[r²SCAN] copper platinum oxide (Cu6PtO8) (P-1), (101) face: surface energy per unit area = 1.0 J/m2
[r²SCAN] Co2Ni6Be3ZnSi4 (F-43m): max. atomic moment = 0.93 μB, saturation magnetic polarisation Js = 0.00 T, abs((N_↑ − N_↓)/(N_↑ + N_↓)) at EF = 0.00 %, energy advantage of parallel spin alignment over the best alternative arrangement = -11 meV per magnetic atom
[r²SCAN] Zn15Ti16GeO48 (R3): E_f = -2.6 eV/atom
[r²SCAN] sodium vanadium sulfide (NaV11S2) (P4/mmm): cell volume per atom = 14 Å³ per atom
[r²SCAN] ordered Mg0.5Zn0.5Te (I-42d): cell volume per atom = 31 Å³ per atom
[r²SCAN] LiAlP2Se6 (P-31c): volumetric mass density = 3.92 g/cc, decomposition energy ΔEd (compound minus competing phases) = -40 meV per atom, E_coh per atom = 3.32 eV/atom
[r2SCAN+rVV10] zinc blende indium bismuthide: cell volume per atom = 38 Å³ per atom; vs expt.: InBi (P4/nmm): volume 29.88 Å³/atom (diffraction)
[r2SCAN+rVV10] Ba-La-Ga compound BaLa3Ga4 (Pmmn): E_f = -0.6 eV/atom
[r2SCAN+rVV10] Co3CuGa4 (Im-3m): net magnetization = 0.3 μ_B/atom
[band alignment in G0W0 (on r2SCAN's bands)] LaAcN2 (Pna21), (010) surface: ionisation energy of the most stable surface (G₀W₀) = 2.69 eV, EA (G0W0) = 1.11 eV
[r2SCAN+rVV10] GdSb12As11Te36 (Cm): calculated E_gap = 0.3 eV
[the study of a defect (r2SCAN+rVV10, along one configuration coordinate)] (C2H6)(S12) (R-3m), P_{S}: width of the acceptor-related luminescence band at room temperature = 0.25 eV, Huang-Rhys factor of the defect = 6.4
[r²SCAN] Ag-Zn compound Ag3Zn (P-6m2): cell volume per atom = 17 Å³ per atom
[r2SCAN+rVV10] HoErB8 (Cmmm) (remark: 4f moments left out): net magnetization = 0.0 μ_B/atom
[r2SCAN+rVV10] Pt-Hg-Bi compound Pt3Hg2Bi2 (R-3m): bulk modulus K = 114 GPa
[r2SCAN+rVV10] Lu4Zr3O12 (P-1): calculated E_gap = 4.6 eV
[r²SCAN] Hf10C6As5 (P-6m2), (0001) face: work function Φ = 5.2 eV
[r2SCAN+rVV10] Os-In-Ga compound OsInGa2 (P4_2/mnm): cell volume per atom = 19 Å³ per atom
[r²SCAN] Hf-Pt-In compound Hf5Pt2In4 (Pnma): net magnetization = 0.0 μ_B/atom
[r²SCAN] magnesium hafnium oxide (MgHf2O5) (Cmcm): bulk modulus K = 161 GPa
[HSE] Ca27Po2S25 (Immm): calculated band gap including spin-orbit coupling = 2.23 eV
[r²SCAN] spinel CdSc2Se4: cell volume per atom = 26 Å³ per atom
[HSEsol] Ag7BeZnIn23As16Se16 (P1): volumetric mass density = 5.71 g/cc, decomposition energy ΔEd (compound minus competing phases) = 20 meV per atom
[r²SCAN] LiSiB (F-43m), (111) face (remark: may be polar): surface energy per unit area = 1.9 J/m2
[DFT-LDA] CsZr14S12 (Cmmm), compare: mixture: V_LDA = 19.61 Å³ per atom, LDA-calculated formation enthalpy ΔHf at 0 K = -1.587 eV/atom
[r2SCAN (on a learned potential's structures, which DFT didn't relax again where its forces were small, with any size correction from that potential's own relaxations)] X1-lutetium oxyorthosilicate, ion: Cu, by: interstitial, directions: 1: interstitial Cu migration barrier along the lowest-energy path = 0.85 eV
[r²SCAN] Mg3Zn5Mo8O31(O2) (Pm): cell volume per atom = 13 Å³ per atom
[r²SCAN] Mn-Fe-Al compound MnFe6Al (Cmmm), (100) face: surface energy per unit area = 2.4 J/m2
[band alignment in G0W0 (on r2SCAN's bands)] SrO2 (I4/mmm), (001) surface: ionisation energy of the most stable surface (G₀W₀) = 6.77 eV, E_vac − E_CBM (G0W0, most stable face) = 0.86 eV
[r2SCAN+rVV10] Sb8O9 (C2), without spin polarization: E_f = -1.1 eV/atom
[r²SCAN] Sr-Co-Ga compound SrCoGa6 (P4/mmm), (102) face, without spin polarization: surface energy per unit area = 0.9 J/m2
[r²SCAN] Ca-Pt compound CaPt (P2_13): volumetric mass density = 8.99 g/cc, E_coh per atom = 4.64 eV/atom